| Compound | Space group | System | Functional | Result |
|---|---|---|---|---|
| Bi1 Na1 Se2 | No. 166 | - | GGA-PBE | E_f -0.7 eV per atom |
| filled skutterudite KFe4Sb12 | - | - | r²SCAN | net spin moment 0.0 μ_B/atom |
| TmMg3 | R-3m | - | GGA-PBE | E_f 0.0 eV per atom |
| Li7Pr2C | P2/m | - | the Hubbard-I limit (on PBEsol, with multiplets scaled to measurement) | valence of the f ion in the Hubbard-I limit 3; Hubbard-I excitation energy for fⁿ → fⁿ⁺¹ + valence-band hole 2.7 eV |
| Cl1 F2 Mo1 | No. 141 | - | r2SCAN+U | volume per atom 24 Å3/atom |
| Cl3 Nb3 Se2 Te1 | No. 8 | - | r2SCAN+rVV10 | volume per atom 22 Å3/atom |
| Fe3 Ni3 S3 Se5 | No. 8 | - | r²SCAN | largest atom-resolved magnetic moment 3.42 μ_B; spontaneous magnetization 0.01 T; absolute spin polarisation at the Fermi level 68 %; energy advantage of parallel spin alignment over the best alternative arrangement -63.9 meV per magnetic atom |
| Ba2TiMoO6 | Fm-3m | - | r²SCAN | net spin moment 0.0 μ_B/atom |
| SrCa2Zr2O7 | Cmc21 | species: O2 | r²SCAN | energy required to liberate one O2 molecule 11.47 eV per molecule; mass of O2 liberated in step 1 per unit mass of starting material 5.8 % |
| Pb1 Pt5 Re4 | No. 65 | - | GGA-PBE | E_f -0.1 eV per atom |
| B3 Re2 | No. 160 | - | r²SCAN | calculated VBM–CBM gap 0.0 eV |
| B2 Ni4 Ti1 | No. 136 | - | a learned potential, on a structure that the potential relaxed and DFT didn't | V_MLIP (MLIP-relaxed geometry, not DFT-relaxed) 9.83 Å3/atom; E_f (MLIP energy and geometry, not DFT-relaxed) -0.369 eV per atom; ML-potential decomposition energy (negative if stable, structure relaxed by the potential and not by DFT) 148 meV atom⁻¹ |